Computed values

## GaAl2N3 (P4/nmm), neutral N interstitial, 48-atom cell
r²SCAN+D4 results
remark: doubtful
calculated widest gap near the Fermi level: 1.215 eV
expt.: GaAl2N3 (alloy, P63mc): band gap 4.87 eV (film, optical transmittance and reflectance)

## monoclinic GeSi₅ (#13), neutral Ge-on-Si antisite defect (GeSi) (site 1 of 3), 48-site supercell
DFT-LDA results
calculated widest gap near the Fermi level: 0.505 eV
calculated gap between filled and empty levels: 0.505 eV

## monoclinic MgCd₃Zn₂O₆ (#8)
r2SCAN meta-GGA results
calculated widest gap near the Fermi level: 0.774 eV
calculated gap between filled and empty levels: 0.774 eV

## monoclinic MgCu₂SiSe₃Te (#8), Ge-for-Si substitution (GeSi), sublattice concentration 1/4
HISS results
calculated widest gap near the Fermi level: 2.028 eV
calculated gap between filled and empty levels: 2.028 eV

## trigonal Ba₃MgFe₂O₉ (#164), Co-for-Fe substitution (CoFe), sublattice concentration 1/6
HSE06 hybrid DFT results
calculated widest gap near the Fermi level: 1.022 eV
calculated gap between filled and empty levels: 0.000 eV
net spin moment of the cell: 3 μB
largest spin moment on one atom: 3.156 μB

## orthorhombic Ga₃NAs₂ (#20)
TASK results
calculated widest gap near the Fermi level: 1.097 eV
calculated gap between filled and empty levels: 1.097 eV

## monoclinic HfTiS₄ (#11), neutral S-site vacancy (VS) (next to 2 Hf and 1 Ti), 36-site supercell
HSE06+D3(BJ) results
calculated widest gap near the Fermi level: 0.773 eV
calculated gap between filled and empty levels: 0.000 eV
net spin moment of the cell: 2 μB
largest spin moment on one atom: 0.349 μB

## tetragonal GeSi₃ (#115)
HSE06 hybrid DFT results
calculated widest gap near the Fermi level: 1.014 eV
calculated gap between filled and empty levels: 1.014 eV

## GeSi7 (P1), Al substituting for Si (site 6 of 14), 1 in 28
HSE06 hybrid DFT results
calculated widest gap near the Fermi level: 0.896 eV
calculated gap between filled and empty levels: 0.000 eV

## In₆TeS₂Se₃, sheet
HSE06 hybrid DFT results
calculated widest gap near the Fermi level: 2.269 eV
calculated gap between filled and empty levels: 2.269 eV

## rhombohedral KLi₆BiO₆ (#166), Sn-for-Bi substitution (SnBi), sublattice concentration 1/4
GGA-PBEsol results
remark: doubtful
calculated widest gap near the Fermi level: 2.011 eV

## IrSe2 (Pnma)
HSE06 hybrid DFT results
calculated widest gap near the Fermi level: 0.779 eV
calculated gap between filled and empty levels: 0.779 eV
expt.: optical gap 1.0 eV (300 K, direct, approximate)